{"compound": "Fe6PtNi", "space_group": "Fm-3m", "method": "EAM (force field)", "volume [Å³/atom]": 12}
{"compound": "YRu2P2", "space_group": "P4/nmm", "method": "DFT-HSE06", "calculated band gap [eV]": 0.0}
{"compound": "Na2AlF5", "space_group": "Immm", "system": "fixed Ag2AlF5 cell", "method": "DFT-PBEsol", "shear modulus (Hill average) [GPa]": 25.73, "Young's modulus (Hill average) [GPa]": 63.85, "Poisson's ratio (Hill average)": 0.241, "longitudinal speed of sound in a polycrystal [km/s]": 5.253, "transverse speed of sound in a polycrystal [km/s]": 3.071}
{"compound": "hcp Cu", "system": "+1.5% isotropic strain within the (0001) plane", "observed": "unstrained Cu (Fm-3m): volume 11.60 Å³/atom (diffraction)", "method": "DFT-HSE06", "volume [Å³/atom]": 12}
{"compound": "AgNi6Au", "space_group": "P4/mmm", "method": "DFT (LDA)", "net moment [μB/atom]": 0.4}
{"compound": "Mn4SiC2As", "space_group": "P-6m2", "method": "DFT-r2SCAN", "remark": "not the ground state; doubtful", "volume [Å³/atom]": 11}
{"compound": "UPt2In", "space_group": "I4/mmm", "method": "DFT-r2SCAN", "energy of formation [eV/atom]": -0.8}
{"compound": "In3GaSe3S", "space_group": "Cm", "method": "v2-sregTM", "mean electron mass [m_e]": 0.15}
{"compound": "SrMgHg2In2", "space_group": "P-3m1", "method": "PET-OMat-S (machine-learned potential)", "remark": "doubtful: the cell is unstable against strain in DFT", "elastic constant C11 [GPa]": 54.96, "elastic constant C12 [GPa]": 38.71, "elastic constant C13 [GPa]": 21.17, "elastic constant C33 [GPa]": 41.74, "elastic constant C44 [GPa]": 0.21}
{"compound": "C4H3BrN2", "space_group": "P2_1/c", "system": "at p = 3 GPa", "method": "DFT (LDA)", "mean electron mass [m_e]": 3.03}
{"compound": "Sr3PtAl2InSn2", "space_group": "Amm2", "method": "DFT-PBEsol", "density of states within about 0.2 eV of the Fermi level [states/eV per atom]": 0.410}
{"compound": "Sr2AlNbO6", "space_group": "Fm-3m", "system": "-1.5% biaxial strain in the (001) plane", "method": "DFT-HSE06", "mean electron mass [m_e]": 0.84}
{"compound": "MgAg2HfSe4", "space_group": "I-4", "method": "BEEF-vdW", "energy of formation [eV/atom]": -0.8}
{"compound": "NbIr2Al3", "space_group": "P4/mmm", "system": "fixed NbNi2Al3 cell", "method": "rMS-RPBEl", "density of states within about 0.2 eV of the Fermi level [states/eV per atom]": 0.212}
{"compound": "Mg2ZrCu", "space_group": "I4/mmm", "method": "TM", "density of states within about 0.2 eV of the Fermi level [states/eV per atom]": 0.483}
{"compound": "AuCu2Li", "space_group": "I-4m2", "method": "optB88-vdW", "calculated band gap [eV]": 0.0}